Calculated properties

r2SCAN+SOC gives Ti3WPd2 [Cmmm] (at 1.5 GPa) a density of states within about 0.2 eV of the Fermi level of 0.900 states/eV per atom.
GGA-PBEsol gives In₂GeBi₂ [C2/m] (at the lattice parameters of In₂SnBi₂) (remark: doubtful) a density of states within about 0.2 eV of the Fermi level of 0.383 states/eV per atom.
HSE12s predicts that Ag (elemental silver) (ε = +2% along [110], all other strain components zero) has a density of states within about 0.2 eV of the Fermi level of 0.238 states/eV per atom and a mean Fermi velocity of 16.08 10⁵ m/s.
v2-sregTM gives Hf₂Mo [Cmcm] a density of states within about 0.2 eV of the Fermi level of 1.102 states/eV per atom.
MS1 gives TaSb₂ (tantalum diantimonide) [I4/mmm] a density of states within about 0.2 eV of the Fermi level of 0.504 states/eV per atom.
HSE predicts that W₂VSi₂Ge [Cmmm] (at the lattice parameters of Ti₂VSi₂Ge) has a density of states within about 0.2 eV of the Fermi level of 0.498 states/eV per atom.
HSE predicts that Sc2HfZnN [P4/mmm] has a density of states within about 0.2 eV of the Fermi level of 0.298 states/eV per atom.
r²SCAN gives TiNiCuAl [P6₃mc] a density of states within about 0.2 eV of the Fermi level of 0.543 states/eV per atom.
OFR2 predicts that AlLaSn [P6₃/mmc] (remark: doubtful) has a density of states within about 0.2 eV of the Fermi level of 0.242 states/eV per atom.
r2SCAN+SOC predicts that CaLa₂Zn [P4/mmm] (under biaxial strain of -0.8% in the (100) plane) has a density of states within about 0.2 eV of the Fermi level of 1.060 states/eV per atom, a mean Fermi velocity of 2.531 10⁵ m/s, an energy relative to the unstrained cell of 0.506 meV/atom and a mean in-plane stress, positive in tension of -0.313 GPa.
LAK gives kagome iron germanide (under biaxial strain of +3% in the (101̄0) plane, other dimensions fixed) a density of states within about 0.2 eV of the Fermi level of 0.460 states/eV per atom, a spin polarisation near the Fermi level of -12.37 % and a largest spin moment on one atom of 2.722 μB. Experiment gives unstrained FeGe (P6/mmm) an ordered moment of 1.6 μB (single crystal, for Fe, 4.2 K, single-crystal neutron diffraction).
GGA-PBEsol predicts that Ta₂V [P4/nmm] (at the lattice parameters of Ta₂Mo) has a density of states within about 0.2 eV of the Fermi level of 1.521 states/eV per atom.